DFT results

Crystal; Space group; Method; Result; experiment
1T-titanium(IV) sulfide; P3̄m1, #164; r²SCAN+D4 with independent particles and HSE06's gap; polarization anisotropy of the absorption onset 0.32 eV; -
Na₃NbO₄ (sodium orthoniobate); R3m, #160; r²SCAN; mean atomic volume 13.1 Å3/atom; Na3NbO4 (C2/m): volume 12.25 Å³/atom (300 K, diffraction)
Ba₂AsCl; R3̄m, #166; G0W0 from r²SCAN (with r²SCAN's spin-orbit coupling added); "calculated minimum direct band gap (G0W0+SOC) 2.29 eV; calculated energy difference between the lowest direct and fundamental quasiparticle gaps (G₀W₀ including spin–orbit coupling) 0.07 eV"; -
URhC₂ (uranium rhodium carbide); Pmmn, #59; r²SCAN; magnetic moment 0.00 μB/atom; -
MgCr₄SiB₄; Cmmm, #65; r²SCAN; ΔHf -0.22 eV atom⁻¹; -
CsCl-type cesium fluoride; -; r²SCAN; ΔHf -2.78 eV atom⁻¹; CsF (Fm-3m): formation enthalpy -131.67 kcal/mol (298 K)
LaPS; Pnma, #62; HSE; calculated minimum direct band gap 1.28 eV; -
LiScNi₂Sb₂ (lithium scandium nickel antimonide); P4̄m2, #115; r²SCAN+rVV10; degree of current spin polarization (negative when minority-spin dominated) 0.0 %; -
InCrF₄ (indium chromium fluoride); P4/mmm, #123; r²SCAN; "electron effective mass for density of states calculations 2.86 mₑ; smallest principal value of the conduction-band effective mass tensor 0.75 mₑ; energy of the next band above the CBM at the same k-point, relative to the CBM 0.75 eV; DOS effective mass md* for holes 5.04 mₑ; lowest hole effective mass in any crystal direction 2.65 mₑ; hole effective mass in the heaviest direction 4.09 mₑ"; -
PbInBr₃ (lead indium bromide); Cmcm, #63; r²SCAN; ΔHf -0.94 eV atom⁻¹; -
Ba₂LaVO₆ (barium lanthanum vanadium oxide); Cmc2₁, #36; r²SCAN; "high-frequency dielectric constant 3.53; frequency of the softest optical mode at the Brillouin-zone center 55 1/cm; highest zone-centre vibrational frequency including the LO shift 856 1/cm; average frequency of the IR-active modes 126 1/cm"; -
RaAcTl₂ intermetallic; Amm2, #38; r²SCAN; calculated band gap Eg 0.00 eV; -
Re2BeAlSi2; Amm2; r²SCAN; mean atomic volume 12.7 Å3/atom; -
AgInGeSe₄; I4̄, #82; r²SCAN; static dielectric constant 10.6; -
InTaS2; P-6m2; anisotropic Eliashberg theory in r²SCAN; superconducting transition temperature from anisotropic Eliashberg theory with the r2SCAN functional 1.6 K; -
LuPd3B; Pm-3m; r²SCAN; ΔHf -0.63 eV atom⁻¹; -
GaSeBr; Pnnm, #58; HSE06+D3; magnetic moment 0.00 μB/atom; -
Ba₃HfO₅ (barium hafnium oxide); Pmm2, #25; r²SCAN; ΔHf -3.26 eV atom⁻¹; -
BaAu₂Si₂ (barium gold silicide); I4/mmm, #139; r²SCAN; "crystallographic density Dx 8.82 g/cm^3; energy relative to the most stable decomposition products 97 meV/atom; cohesive energy 4.06 eV atom⁻¹; electronic DOS g(EF) 0.49 per eV per atom"; -
2H-NaTaS₂; -; HSE; calculated band gap Eg 1.04 eV; -
KOH (potassium hydroxide); P2₁/c, #14; HSE; calculated band gap Eg 5.60 eV; -
AlAsSe3; Cmc21; r²SCAN+rVV10, averaged at 300 K; avg. mh* 0.69 mₑ; -
SrPd₂Ge₂ (strontium palladium germanide); I4/mmm, #139; isotropic Eliashberg theory in PBEsol; superconducting transition temperature from isotropic Eliashberg theory 2.6 K; superconducting temperature 3.04 K (ThCr2Si2 type)
NaCdPb intermetallic; P4/nmm, #129; GGA-PBEsol; "ωln 5.3 meV; clean-limit London penetration depth 52 nm; ξ0 (clean limit) 6323 nm; twice the first moment of the Eliashberg function α²F(ω) 27 meV²"; -